First-principles data

Q: What does HSE give for A15 niobium-germanium?
A: The V/N is 16.9 Å3/atom.
As measured, it has a volume of 17.25 Å³/atom (diffraction).

Task: estimate the r2SCAN0 result for olivine LMP.
Answer: cell length a 10.379 angstrom, b-axis lattice constant 6.066 angstrom and c-axis lattice parameter 4.699 angstrom
Experiment gives it a = 10.46, b = 6.1, c = 4.744 Å (diffraction, on the paper's own axes).

Q: What does BEEF-vdW give for 1T-zirconium(IV) sulfide?
A: The cell length a is 3.697 angstrom and the c-axis lattice parameter is 6.280 angstrom.
Measurements on it find a = 3.661 Å (CdI2 type).

Q: What does GGA-PBE give for β-Ga2Se3 (space group Cc)?
A: The E_f is -0.59 eV/atom.
As measured, Ga2Se3 (phase not stated) has a formation enthalpy of -406 kJ/mol.

Q: What does MACE-MPA-0 (a learned potential that was trained on PBE), at its own relaxed structure and not DFT's give for MnP-type NiSi (space group Pnma)?
A: The E_f is -0.51 eV/atom.
Experiment gives it a formation enthalpy of -89.6 kJ/mol (298 K).

Q: What does BLYP give for B20 chromium monosilicide?
A: The E_f is -0.02 eV/atom.
Measurements on it find a formation enthalpy of -15 kcal/mol (298 K).

Q: What does PBE0 give for indium(III) fluoride (space group No. 167)?
A: The V/N is 16.4 Å3/atom.
In the lab, it shows a volume of 15.19 Å³/atom (diffraction).

Task: estimate the OFR2 result for zinc-blende HgSe (space group F-43m).
Answer: E_f -0.22 eV/atom
Experimentally, it has a formation enthalpy of -59 kJ/mol (cubic).